First-principles data

| Compound | Symmetry | System | Functional | Remark | Result | experimental value |
|---|---|---|---|---|---|---|
| Ru₄Co | - | thin (0001)-oriented layer, parent-cubic {111} orientation, thickness of about 11 Å, with replacement of the outermost ruthenium by iridium | MS-B86bl | - | DOS within ~0.2 eV of E_F 1.120 states/eV per atom; near-E_F spin polarization 1.72 %; maximum local spin moment 1.681 Bohr magnetons | - |
| kagome-staircase Ni₃V₂O₈ | - | - | BLYP | doubtful: it includes the strain energy of another functional's geometry | formation energy -1.81 eV/atom | - |
| HfTa₃Pt₄Si₄ | Pm | - | PET-OMAD-S (machine-learned potential) | - | G_VRH 77.13 GPa; modulus of elasticity (Hill average) 206.2 GPa; Γ-point frequency of the computational cell's topmost phonon branch 402.7 1/cm; mixing energy relative to HfPtSi and TaPtSi in the Pnma structure 0.772 meV/atom; Poisson's ratio ν_H in the Hill approximation 0.337; longitudinal sound velocity v_l (polycrystalline) 4.601 km/s | - |
| Y2Au3Zn4Al | C222 | Hg substituting for Au (8-fold site), 1 in 9 | r2SCAN | - | a 5.673 Å; b 5.697 Å; c 11.76 Å; average of the 8 shortest interatomic distances from the doping site 2.761 Å; relative variation of the volume per atom 0.892 % | - |
| L12 Ni3Fe | Pm-3m | Nb substituting for Fe, 1 in 8 | HSE06 | - | DOS within ~0.4 eV of E_F 0.198 states/eV per atom; near-E_F spin polarization -0.37 %; M_tot per cell 37.93 Bohr magnetons; maximum local spin moment 3.579 Bohr magnetons | - |
| SrCu₃O₄ | Pm3̄n | - | HSE06 | - | DOS within ~0.4 eV of E_F 0.323 states/eV per atom | - |
| ZrSSe | Pmn21 | Te substituting for S (site 2 of 2), 6.25% Te | DD-r2SCANH | - | theoretical maximum bandgap in the neighbourhood of the Fermi energy 1.439 eV; theoretical HOMO-LUMO energy gap ΔE_HL 1.439 eV | undoped ZrSSe (alloy, P-3m1): band gap 1.32 eV (optical absorption) |
| ordered WS₀.₅Se₁.₅ | P3m1 | Sb_W (site 4 of 4), 1-in-12 replacement | rVV10 | - | substitution energy 4.26 eV | - |
| TaAs | I4₁md | Nb_Ta, 1-in-18 replacement | r2SCAN | - | a 3.438 Å; c 11.76 Å; average of the 6 shortest interatomic distances from the doping site 2.619 Å; relative variation of the volume per atom 0.083 % | - |
| Zn₇S₄Te₃ | R3m | neutral Va_Zn (site 3 of 7), 42-atom simulation cell | LDA | - | maximum local spin moment 0.002 Bohr magnetons | - |
| Ta₃W₄N₇ | P6̄m2 | Sn_W (site 1 of 2), x_Sn = 8.33% | LDA | - | DOS within ~0.4 eV of E_F 0.312 states/eV per atom | - |
| ordered Ba₀.₅Sr₀.₅Zn | P4/mmm | - | r2SCAN+D4+SOC | - | DOS within ~0.4 eV of E_F 0.741 states/eV per atom | - |
| Hf₂ZrS₄Te₂ | C2/m | 2D slab, 2 layers thick | r2SCAN+D3(BJ) | - | ionisation energy 5.23 eV | - |
| ScPd₅Zn₄ | P4/mmm | - | PET-OMAD-S (machine-learned potential) | - | min. optical phonon freq. at Γ (imag. as negative) 58.10 1/cm | - |
| InAlS3 | C2/m | neutral Al-on-In antisite, 30-atom cell, from the pure elements | rVV10 | - | ΔE_f -1.16 eV | - |
| SrLaNiO₄ | I4mm | (100) slab, 7.6 Å thick film | HSE06 | - | DOS within ~0.2 eV of E_F 0.061 states/eV per atom; near-E_F spin polarization 100 %; maximum local spin moment 1.354 Bohr magnetons | - |
| NbPt₂ | Immm | Cd_Pt, 1-in-18 replacement | PBEsol | doubtful | substitution energy 1.29 eV | - |
| InCr4CoSe8 | I-4m2 | Br substituting for Se (next to 3 Cr and 1 In), 1 in 16 | PBEsol | - | a 7.399 Å; c 10.47 Å; average of the 4 shortest interatomic distances from the doping site 2.704 Å; relative variation of the volume per atom 0.796 % | - |
| WReSe2S2 | - | sheet | PBEsol | - | theoretical VBM–CBM gap 0.00 eV | - |
| NiCu₂Sn₄ | R3̄m | - | r2SCAN | - | a 4.208 Å; c 26.61 Å | - |
| chalcopyrite AgGaS2 | I-42d | Te substituting for Ag, 10% Te | r2SCAN | - | M_tot per cell 1 Bohr magnetons; maximum local spin moment 0.374 Bohr magnetons | - |
| TiFePt2 | I4/mmm | (100) surface, 3.8 Å film | WC | doubtful | DOS within ~0.2 eV of E_F 1.074 states/eV per atom; near-E_F spin polarization -42.94 %; maximum local spin moment 3.041 Bohr magnetons | - |
| SrLa2Ag | P4mm | Y substituting for Sr, 1 in 8 | r2SCAN+SOC | - | DOS within ~0.4 eV of E_F 1.162 states/eV per atom | - |
| Mn2CuAs2O8 | P-1 | - | PBE0-1/3 | - | theoretical HOMO-LUMO energy gap ΔE_HL 4.657 eV; maximum local spin moment 4.377 Bohr magnetons | - |
| Ba₃NiO₄ | R3̄c | Mn_Ni, 1-in-4 replacement | PBEsol+DMFT | - | largest local d moment surviving at long times in the paramagnet 4.688 Bohr magnetons; highest instantaneous on-site magnetic moment of the d electrons 4.721 Bohr magnetons | - |
| KZnP | P63/mmc | Se substituting for P, 1 in 8 | r2SCAN+rVV10 | doubtful | M_tot per cell 0.444 Bohr magnetons; maximum local spin moment 0.026 Bohr magnetons | - |
| Y₂PtTe | - | thin (112̄0)-oriented layer, thickness ≈ 10 Å, indices referred to the ordered cell, Ir substituted for the outermost Pt | PBEsol | - | DOS within ~0.2 eV of E_F 0.628 states/eV per atom | - |
| SrMgLaIn | - | (110) film, about 14 Å thick | PBEsol | - | DOS within ~0.2 eV of E_F 0.977 states/eV per atom | - |
| ScTiCu4Al2 | P4/mmm | neutral Cu vacancy, 32-atom cell, from the pure elements | HSE06 | doubtful: it includes the strain energy of another functional's geometry | ΔE_f 0.90 eV | - |
| CuHgSI | Pna2₁ | (010) slab, 8.3 Å thick film | GAM | doubtful: it includes the strain energy of another functional's geometry | surface formation energy 0.17 J/m2 | - |
| Ge₃Si₄ | R3̄m | neutral Geᵢ, silicon-rich, 42 atoms/cell | PBEsol | - | ΔE_f 3.04 eV | - |
| Sr₂Si₂S₃O₃ | Fmmm | - | SevenNet-l3i5 (machine-learned potential) | - | G_VRH 61.95 GPa; modulus of elasticity (Hill average) 152.1 GPa; Γ-point frequency of the computational cell's topmost phonon branch 459.2 1/cm; Poisson's ratio ν_H in the Hill approximation 0.228; longitudinal sound velocity v_l (polycrystalline) 6.520 km/s; polycrystalline transverse sound velocity 3.871 km/s | - |